DFT-LDA gives 2H-WTe2 (remark: without LO-TO splitting) a highest Γ-point phonon frequency of 246 cm^-1. DFT (PBEsol) gives K2TaBiO6 (space group P4/mmm) (remark: doubtful) a density of electronic states g(E) within roughly 0.2 eV on either side of the Fermi level of 0.150 states/eV per atom. HSE06@PBE predicts that HfSnO4 (space group Cmmm) (+1% [100] uniaxial strain) has a calculated electronic band gap of 3.8 eV. rev-vdW-DF2 predicts that Cs2Pb2Br3Cl3 (space group R-3m) (-1% equibiaxial strain in (0001)) has a cell volume per atom of 40 A^3/atom. PET-OMAD-S (machine-learned potential) predicts that ordered Zn0.5Hg0.5Te (space group R3m) (+1% equibiaxial strain in (0001)) has a cell volume per atom of 32 A^3/atom. DFT (PBEsol) gives In4N3As (space group Amm2) (-2% equibiaxial strain in (010)) a density of electronic states g(E) within roughly 0.2 eV on either side of the Fermi level of 0.124 states/eV per atom. r²SCAN+D3(BJ)-ATM gives TiSiC2 (space group R3m) (+1.6% [0001] uniaxial strain) (remark: doubtful) a hole conductivity effective mass (directional harmonic mean) of 1.394 m₀. GW (G₀W₀@PBEsol) predicts that Ti2Pt2SiGe (space group P-4m2) (-3.6% [100] uniaxial strain) has a calculated electronic band gap of 1.0 eV. r²SCAN+D3(BJ) predicts that a sheet of AsSbSTe2 (both in-plane lattice constants changed by +0.8%) (remark: doubtful) has an E_vac − E_CBM of 5.0 eV. MACE-MPA-0 (machine-learned potential) gives rock salt TiN (space group Fm-3m) (+1.5% equibiaxial strain in (110)) a cell volume per atom of 10 A^3/atom. As measured, unstrained TiN (Fm-3m) has a volume of 9.49 Å³/atom (diffraction). DFT (PBEsol) predicts that ordered MgS0.75Te0.25 (space group P3m1) has a calculated min. direct gap of 1.306 eV. DFT-LDA gives Fe (space group I4/mmm) (remark: doubtful) a density of electronic states g(E) within roughly 0.4 eV on either side of the Fermi level of 1.583 states/eV per atom and a highest spin moment of any atom of 0.001 μB. Experimentally, Fe (γ (fcc)) has an ordered moment of 0.7 μB (for Fe, precipitates in fcc copper, 1.5-4.6 K, neutron diffraction).